| compound | space group | system | functional | remark | result | measured |
|---|---|---|---|---|---|---|
| hexagonal boron nitride | - | -0.75% uniaxial strain along [1-100] | GFN1-xTB (tight binding) | without LO-TO splitting | top zone-centre optical mode 1276 cm^-1 | unstrained BN (hexagonal, AA' stacking, P63/mmc): highest zone-centre phonon 1366 cm⁻¹ (Raman spectroscopy) |
| Hf4CO3 | P4/mmm | - | r2SCAN meta-GGA | - | average DOS within approximately ±0.2 eV of the Fermi level 0.394 states/eV per atom | - |
| MgScSi2 | P4/mmm, #123 | - | MS-B86bl | - | average volume per atom 17.4 Å³ per atom | - |
| TiSe (titanium(II) selenide) | P-6m2, #187 | - | PBEsol+SOC | - | average volume per atom 16.5 Å³ per atom | TiSe (P63/mmc): volume 17.06 Å³/atom (diffraction) |